According to r²SCAN, B20 nickel monosilicide (No. 198) has a volume of 11.1 Å³ per atom. When NiSi (Pnma) is measured, the volume is 12.10 Å³/atom (diffraction).

According to r²SCAN, LaCoC2 (Amm2) has a volume of 13.6 Å³ per atom.

According to r²SCAN, InMo$_3$O$_3$ (No. 12) has a volume of 14.6 Å³ per atom.

At the r2SCAN+rVV10 level, In$_2$SiSe$_5$ (No. 7) shows a volume of 28.0 Å³ per atom.